Within SevenNet-0 (machine-learned potential), rutile TiO2 (P42/mnm) is found to have an average volume per atom of 10.7 Å3/atom. In the lab, TiO2 (P42/mnm) shows a volume of 10.39 Å³/atom (300 K, diffraction).